DFT results

- ordered Hf0.5Zr0.5O2 in Pm, no. 6, 1 + 1 superlattice: HSE06 volume 11.2 Å³/atom
- tetragonal BaO2: r2SCAN volume 16.6 Å³/atom; vs measured: volume 16.52 Å³/atom (diffraction)
- As2 Ge1 In2 P2 Zn1 in P-421m, no. 113, 2 + 2 superlattice: PET-MAD-S 1.6 (machine-learned potential) volume 24.0 Å³/atom
- ordered Mg0.25Cd0.25Zn0.25Hg0.25Se in Pm, no. 6, 2 + 2 superlattice: PBEsol volume 26.3 Å³/atom
- ordered PbSe0.5S0.5 in P-3m1, no. 164, 3 + 3 superlattice: SevenNet-0 (machine-learned potential) volume 28.6 Å³/atom
- ordered ScTe0.5Se0.25S0.25 in R3m, no. 160, 1 + 1 superlattice: PBEsol volume 21.1 Å³/atom
- K1 O2 Sc1 in P63/mmc, no. 194: PBEsol volume 13.5 Å³/atom
- TiNiSi-type MnNiSi: PET-OMat-S (machine-learned potential) volume 12.0 Å³/atom
- Ag1 La4 Mg1 Pb2 in P4/mmm, no. 123, 3 + 3 superlattice: r2SCAN volume 30.9 Å³/atom
- Ag1 Au1 Pt6 in P4/mmm, no. 123, 3 + 3 superlattice: EAM (force field) volume 15.3 Å³/atom
- Ge3 Si1 Ta1 Zr1 in Pmm2, no. 25, 2 + 2 superlattice: PET-MAD-S 1.6 (machine-learned potential) volume 16.6 Å³/atom
- As2 Mg1 in I4122, no. 98: PBEsol volume 23.7 Å³/atom
- ordered SrGe0.25Si0.75 in Pmm2, no. 25: PET-MAD-S 1.6 (machine-learned potential) volume 28.0 Å³/atom
- C2 Cr1 Mo1 Ta1 V1 in Pm, no. 6, 1 + 1 superlattice: HSE06 volume 11.5 Å³/atom
- Nb1 Ti1 in P-6m2, no. 187, 3 + 3 superlattice: r2SCAN+rVV10 volume 17.7 Å³/atom
- Co1 Nb6 Rh1 in Pm-3, no. 200, 1 + 1 superlattice: PBEsol volume 16.2 Å³/atom
- Cu3 Mn1 Pd4 in P4/mmm, no. 123: LDA volume 12.8 Å³/atom
- Zr3CuAuIn in Pmma, 2 + 2 superlattice: BEEF-vdW volume 20.1 Å³/atom
- Ba1 Ca1 O6 Pb1 Zr1 in C2/m, no. 12, 2 + 2 superlattice: HSE06 volume 14.3 Å³/atom
- TaVSi4 in P4/nmm, 2 + 2 superlattice: PBEsol volume 13.5 Å³/atom
- Ag1 Au1 Li2 P4 in P1, no. 1, 1 + 1 superlattice: MACE-MPA-0 (machine-learned potential) volume 17.9 Å³/atom
- TlInSn2Bi2 in Pm, 2 + 2 superlattice: mBEEF volume 28.7 Å³/atom
- Cu1 La2 Li1 S2 Sr2 Te4 in Amm2, no. 38, 1 + 1 superlattice: PBEsol volume 27.6 Å³/atom
- SnAu in P6/mmm, 2 + 2 superlattice: r2SCAN-L volume 23.5 Å³/atom; vs measured: SnAu (P63/mmc): volume 22.35 Å³/atom (diffraction)